{"formula": "Rb₂O (rubidium oxide)", "case": "thin (10-10)-oriented layer, about 14 Å thick, with cesium in place of the outermost rubidium", "xc": "DFT-HSE06", "computed E_gap [eV]": 1.10}
{"formula": "Co₃Tl₂O₈ (cobalt thallium oxide)", "sg": "#12", "xc": "DFT-HSE06", "remark": "doubtful", "computed E_gap [eV]": 0.46}
{"formula": "Sn₂PtSe₆ (tin platinum selenide)", "sg": "#162", "case": "freestanding sheet, 4 ML", "xc": "optB88-vdW", "computed E_gap [eV]": 0.96}
{"formula": "Ti-Mo compound Ti₅Mo", "sg": "#2", "case": "(110)-oriented surface, slab thickness = 7.9 Å", "xc": "DFT-HSE06", "computed E_gap [eV]": 0.00}
{"formula": "ScNbFeSi2", "sg": "C2/m", "xc": "HISS+SOC", "computed E_gap [eV]": 0.00}
{"formula": "Hf₂WTiO₈ (hafnium tungsten titanium oxide)", "sg": "#35", "case": "(010)-oriented surface, slab thickness = 10.1 Å", "xc": "HISS", "remark": "doubtful: the run may have ended in a false, metastable or unconverged electronic or spin state", "computed E_gap [eV]": 0.00}
{"formula": "La-Fe-Al compound LaFeAl₄", "sg": "#51", "xc": "DFT-PBEsol", "computed E_gap [eV]": 0.00}
{"formula": "SrPdMnGe2", "sg": "I-4m2", "xc": "DFT-PBEsol", "computed E_gap [eV]": 0.00}
{"formula": "Sr₂Zr₃O₈ (strontium zirconium oxide)", "sg": "#12", "case": "(110)-oriented surface, slab thickness = 11.2 Å", "xc": "DFT-HSE06", "computed E_gap [eV]": 5.22}
{"formula": "Ag₂CuSnSe₄ (silver copper tin selenide)", "sg": "#82", "xc": "DFT-r2SCAN", "computed E_gap [eV]": 0.00}
{"formula": "Ca-Ag-Tl-Al compound CaAgTl₂Al", "sg": "#22", "xc": "DFT (LDA)", "computed E_gap [eV]": 0.00}
{"formula": "La₂CrO₆ (lanthanum chromium oxide)", "sg": "#15", "xc": "HISS+SOC", "computed E_gap [eV]": 4.02, "lab value": "band gap 2.39 eV (powder, diffuse reflectance absorption edge)"}
{"formula": "HgAg₂GeS₃Se", "sg": "#8", "case": "(010)-oriented surface, slab thickness = 7.9 Å", "xc": "DFT-HSE06", "computed E_gap [eV]": 2.49}
{"formula": "La-Cu-Al compound La₂Cu₃Al", "sg": "#194", "xc": "DFT-HSE06", "computed E_gap [eV]": 0.00}
{"formula": "SbAs₃", "sg": "#43", "xc": "revTPSS", "computed E_gap [eV]": 0.00}
{"formula": "Rb₃CsOBr₂", "sg": "#71", "xc": "PBE0-1/3", "computed E_gap [eV]": 2.80}
{"formula": "ZrS₂ (zirconium sulfide)", "case": "thin (001)-oriented layer, slab thickness of about 13 Å", "xc": "DFT-HSE06", "computed E_gap [eV]": 1.23}
{"formula": "La-Ir-Al compound LaIr₂Al₂", "case": "thin (100)-oriented layer, roughly 8 angstroms thick, using the ordered phase's crystallographic axes", "xc": "HISS", "computed E_gap [eV]": 0.00}
{"formula": "SnSi₈C", "sg": "#160", "case": "(11-20)-oriented surface, slab thickness = 5.6 Å", "xc": "HISS", "remark": "doubtful", "computed E_gap [eV]": 0.36}
{"formula": "LaBS₃", "sg": "#11", "case": "(100)-oriented surface, slab thickness = 15.1 Å", "xc": "DFT-HSE06", "computed E_gap [eV]": 2.56, "lab value": "bulk LaBS3 (Pna21): band gap 3.18 eV"}
{"formula": "Ta-Co-Al compound Ta₂Co₂Al", "sg": "#127", "xc": "AM05", "computed E_gap [eV]": 0.00}
{"formula": "orthorhombic WP", "xc": "r2SCAN+SOC", "computed E_gap [eV]": 0.00, "lab value": "band gap 0 eV (a metal, no gap)"}
{"formula": "CaZnP (calcium zinc phosphide)", "sg": "#12", "xc": "DFT-HSE06", "computed E_gap [eV]": 1.14}
{"formula": "Mg-Ir-Cu compound Mg₃IrCu", "sg": "#63", "case": "(100)-oriented surface, slab thickness = 4.4 Å", "xc": "DFT-HSE06", "computed E_gap [eV]": 0.00}